First-principles data

Formula; Symmetry; System; Functional; Calculated smallest direct gap [eV]; measured
wurtzite InP; P63mc; (11-20) surface, 10.4 Å film; r²SCAN; 1.667; InP (P63mc): band gap = 1.42 eV (nanostructure, 300 K, photoluminescence)
InGaSTe(100) surface; Pmn2₁; d_slab = 6.1 Å; PBE0@PBE; 1.653; -
monoclinic hafnium oxide(010) surface; P2₁/c; d_slab = 10.3 Å; RPBE; 1.584; bulk HfO2 (monoclinic, P21/c): smallest direct gap = 5.61 eV (powder, 300 K, diffuse reflectance)
GaAs (gallium arsenide); -; (101̄0)-cut slab, approx. thickness 10 Å, Sb instead of the outermost As; GLLB-SC; 0.743; -
Pb2ZrTiO6; Amm2; (010) surface, 4.0 Å film; LDA; 1.507; -
tetragonal scheelite bismuth vanadate(001) surface; -; d_slab = 5.8 Å; PBEsol; 2.673; -
rock-salt cesium bromide; -; -; HSE06; 5.495; CsBr (Pm-3m): band gap = 7.3 eV
Sb₂SSeTe; R3m; freestanding sheet, N = 3 layers; HSE06@PBE; 0.615; -
zinc-blende aluminum nitride(110) surface; -; d_slab = 10.9 Å; PBE0@PBE; 4.701; AlN (F-43m): smallest direct gap = 5.93 eV (film, spectroscopic ellipsometry)
PbBr₂ (lead bromide); P4₂/mnm; -; revTPSS; 2.842; PbBr2 (Pnma): band gap = 4.1 eV (8 K, two-photon excitation spectroscopy)
B3PAsSb; P3m1; (11-20) surface, 6.8 Å film; WC; 0.551; -
CdZn2O3; Imm2; -; PBE0@PBE; 2.362; -
CdO; F-43m; (110) surface, 7.3 Å film; PBE+D3(BJ); 0.652; bulk CdO (Fm-3m): smallest direct gap = 2.28 eV (100 K, thermoreflectance)
Mg₄CdS₅(100) surface; I4̄m2; d_slab = 6.0 Å; HSE03; 3.425; -
Cs₃BrI₂(110) surface; P4/mmm; d_slab = 12.5 Å; PBEsol; 3.639; -
Al₅InAs₆; Cm; -; r²SCAN; 2.026; -
Ga₂TeSe; P6₃mc; freestanding sheet, layer number N = 1; HSE06@PBE; 1.990; GaTe0.5Se0.5 (alloy, monoclinic, C2/m): band gap = 1.8 eV (nanostructure, photoluminescence)
cubic cadmium telluride(110) surface; -; d_slab = 9.4 Å; PBE0@PBE; 2.743; bulk CdTe (F-43m): band gap = 1.45 eV (bulk)
α-CsCl; Pm-3m; (110) surface, 14.1 Å film; LDA; 4.575; bulk CsCl (CsCl type, Pm-3m): band gap = 8.3 eV (mostly low-temperature values)
RbLaO₂(112̄0) surface; R3̄m; d_slab = 5.6 Å; HSE06@PBE; 2.686; -
Sn2SSe3; Pc; sheet, 2 layers; r²SCAN+D3(BJ); 1.223; -
In2GaAl2As5; R3m; (11-20) surface, 8.3 Å film; PBEsol; 1.252; -
Al₂NP(112̄0) surface; P3m1; d_slab = 7.0 Å; PBE; 1.521; -
γ-gallium selenide; -; freestanding sheet, layer number N = 1; PBE+D3; 2.173; GaSe (R3m): band gap = 3.5 eV (film, doped, 1 layer, 77 K, Scanning tunnelling spectroscopy)
KNa₂AsO₄(100) surface; I4̄2m; d_slab = 14.3 Å; LDA; 3.104; -
InAlN2; P3m1; (11-20) surface, 5.0 Å film; HSE06@PBE; 1.793; Al0.5In0.5N (alloy, wurtzite, P63mc): optical gap = 2.56 eV (film, sputtered on sapphire, degenerate n-type 10^20-10^21 cm-3, Burstein-Moss shifted)
Ga₃Al₂As₅(112̄0) surface; R3m; d_slab = 6.1 Å; PBE+D3(BJ); 0.527; Al0.40Ga0.60As (alloy, F-43m): band gap = 1.92 eV (film, 296 K, band-edge photoluminescence peak energy, composition by AES)
HfSe2; P21/c; (001) surface, 13.2 Å film; HSE06@PBE; 1.905; bulk HfSe2 (1T, P-3m1): smallest direct gap = 2.02 eV (reflectivity)
Cd₅S₃SeTe(112̄0) surface; R3m; d_slab = 6.4 Å; PBE+D3(BJ); 1.644; -
clausthalite (lead selenide); -; (110) face, d_slab = 8.8 Å; PBE; 1.216; bulk PbSe (rocksalt, Fm-3m): smallest direct gap = 0.29 eV (300 K)
Sn₂GeSeTe₂(112̄0) surface; P3m1; d_slab = 4.3 Å; HSE06@PBE; 1.328; -
CdHgZn3S5; R3m; (11-20) surface, 5.9 Å film; PBE; 2.355; -